Computed values

Within PBE, hexagonal LaCo3NiB [P6/mmm, hexagonal] is found to have a mean atomic volume of 13 Å³/atom.
trigonal InGa3Al2As6 [P3m1, trigonal] (+1% biaxial strain in the (11-20) plane) was studied in PET-OMAD-S (machine-learned potential), where its elastic strain energy equals 1.836 meV/atom and its mean in-plane stress (negative in compression) equals 1.241 GPa.
rhombohedral LiNaClBr [R3m, rhombohedral] (-3% biaxial strain in the (0001) plane) was studied in PBE, where its mean atomic volume equals 21 Å³/atom.
Within MACE-MPA-0 (machine-learned potential), CsRbGeI6 [F-43m] is found to have a bulk modulus B0 of 11 GPa.
hexagonal Zr2TaNbN4 [P-6m2, hexagonal] was studied in PET-OMat-S (machine-learned potential) (remark: without LO-TO splitting), where its maximum zone-center phonon frequency (no LO-TO splitting) equals 643 cm⁻¹.
Within r²SCAN, orthorhombic GaAl2Sb2As [Imm2, orthorhombic] is found to have a ΔEf of -0.3 eV atom⁻¹.
Within PET-OMat-S (machine-learned potential), orthorhombic HfV3O8 [C222, orthorhombic] is found to have a mean atomic volume of 12 Å³/atom.
Within PET-OMat-S (machine-learned potential), tetragonal LaReZn2 [P4/mmm, tetragonal] is found to have a mean atomic volume of 19 Å³/atom.
As measured, CoNi (alloy, Fm-3m) has an ordered moment of 1.8 μB (for Co, neutron diffuse scattering). hexagonal CoNi [P63/mmc, hexagonal] was studied in BLYP, where its density of states N(E) averaged over approximately EF ± 0.2 eV equals 1.116 states/eV per atom, its mean carrier speed at the Fermi energy equals 3.056 10⁵ m/s, its spin polarisation of the electronic states near the Fermi level equals -72.81 % and its maximum local spin moment equals 1.672 μB.
Er2Mn12P7 [P-6] was studied in PBE, where its a equals 9.263 Å and its unit cell dimension c equals 3.586 Å.
Within LDA, rhombohedral BaInAlO4 [R3m, rhombohedral] is found to have a computed Eg^dir of 2.112 eV.
hexagonal ordered GaSe0.5S0.5 [P-6m2, hexagonal] was studied in GLLB-SC, where its electron band mass equals 0.21 mₑ.
A free-standing 2D crystal of WSSe was studied in PET-OMat-S (machine-learned potential), where its average in-plane Young's modulus of the sheet equals 117.5 N/m.
Within PET-OMat-S (machine-learned potential), tetragonal PdNi [P4/nmm, tetragonal] is found to have a mean atomic volume of 13 Å³/atom.
Within rVV10, hexagonal molybdenum ditelluride (+3.6% uniaxial strain along [1-100]) is found to have a lowest optical phonon frequency at Γ (imaginary shown as negative) of 21.73 cm⁻¹.
rhombohedral PtNi5Al2 [R-3m, rhombohedral] (at 6 GPa) was studied in SCAN, where its density of states N(E) averaged over approximately EF ± 0.2 eV equals 0.704 states/eV per atom.